Calculated properties

BLYP run on NaLiCdI4 (P2/m) finished: orientationally averaged electronic relative permittivity ε_r,∞ = 4.099, directionally averaged long-wavelength refractive index = 2.025
PET-OMat-S (machine-learned potential) run on CaMgIn (I4/mmm) finished: bulk modulus = 32 GPa
DFT-r2SCAN run on Ca6MgCd3In2 (I4mm) finished: atomic volume = 28.4 Å³/atom
DFT-PBEsol run on CsAg2TlCl4 (P2/m), on the lattice of CsK2TlCl4 (remark: without LO-TO splitting) finished: highest optical phonon frequency at Γ = 288 cm-1
DFT-r2SCAN run on Hf3AuAl3Si2 (P-62m) finished: ΔE_f = -0.56 eV atom⁻¹
PET-OMAD-S (machine-learned potential) run on TiGeO4 (P-42_1m) finished: atomic volume = 9.9 Å³/atom
DFT-PBEsol run on PtAuAgZn (P4mm) finished: stiffness matrix element C13 = 148.0 GPa, stiffness matrix element C33 = 187.4 GPa, stiffness matrix element C44 = 60.04 GPa, directionally averaged bare plasma frequency = 7.278 eV, Drude ħω_p (ab-plane component) = 7.199 eV, c-axis Drude plasma frequency = 7.434 eV
DFT-r2SCAN run on Ti3V2CrN6 (C2/m) (remark: doubtful: the reference from which the result counts may be unsound) finished: mixing enthalpy with respect to R-3m TiCrN2 and R-3m TiVN2 = -1.871 meV/atom
DFT-HSE06 run on Au2AgInSb (P3m1) (remark: doubtful: it relaxed to a cell whose proportions differ from the given one's by over 8%) finished: lowest zone-centre optic mode frequency (negative when imaginary) = 45.19 cm-1
DFT-r2SCAN run on Be3N2 (P63/mmc), +2.4% biaxial strain in the (0001) plane finished: calculated E_g^dir = 5.272 eV [measured: Be3N2 (Ia-3): band gap = 3.8 eV (film, ellipsometry)]
PET-OMat-S (machine-learned potential) run on Co3InC (Pm-3m) finished: atomic volume = 11.2 Å³/atom
DFT (LDA) run on BaAu2Sn2 (P21/m) (remark: doubtful: it includes the strain energy of another functional's geometry) finished: ΔE_f = -0.64 eV atom⁻¹
DFT-HSE06 run on Y3Rh2Ag (P4/mmm), +1.5% biaxial strain in the (001) plane (remark: doubtful) finished: average DOS within approximately ±0.2 eV of the Fermi level = 0.731 states/eV per atom, ΔE vs. the undeformed cell = 5.173 meV/atom
PET-MAD-S 1.6 (machine-learned potential) run on Na4AgF4Br (Cm) finished: atomic volume = 15.9 Å³/atom
r²SCAN+D3(BJ) run on LaYSe3 (Fdd2) finished: effective mass of electrons = 0.52 m_e
GW (G0W0 from HSE06) run on SrLa2O2F4 (I4/mmm) finished: calculated E_g^dir = 5.427 eV
r²SCAN+D3(BJ) run on KC2S2 (I4/mmm) finished: ΔE_f = -0.32 eV atom⁻¹
DFT-HSE06 run on K4SiCN4 (C2/m) (remark: doubtful: the cell and its end members may not have kept one structure) finished: mixing enthalpy with respect to C2/m K2CN2 and C2/m K2SiN2 = 23.25 meV/atom
DFT-PBEsol run on Cu2Co (P-3m1) finished: calculated E_g = 0.00 eV
SevenNet-0 (machine-learned potential) run on CaCu2SiS4 (I-42m) (remark: without LO-TO splitting) finished: highest optical phonon frequency at Γ = 467 cm-1
mBEEF run on Sc3In3AlN7 (R3m) (remark: doubtful: it includes the strain energy of another functional's geometry) finished: ΔE_f = -0.93 eV atom⁻¹
HSEsol run on Sn7C (P-43m), +3% shear strain between [001] and [110] finished: calculated E_g = 0.00 eV
PET-MAD-S 1.6 (machine-learned potential) run on Al4AsSbBi2 (P2/m), at 2 GPa (remark: without LO-TO splitting) finished: highest optical phonon frequency at Γ = 276 cm-1
DFT-r2SCAN run on Ta3Ge4Si2 (C222) finished: a-axis lattice constant = 4.910 Å, cell length b = 8.497 Å, length of lattice vector c = 6.680 Å, density = 10.60 g cm⁻³, nearest-neighbor distance averaged over all atoms = 2.602 Å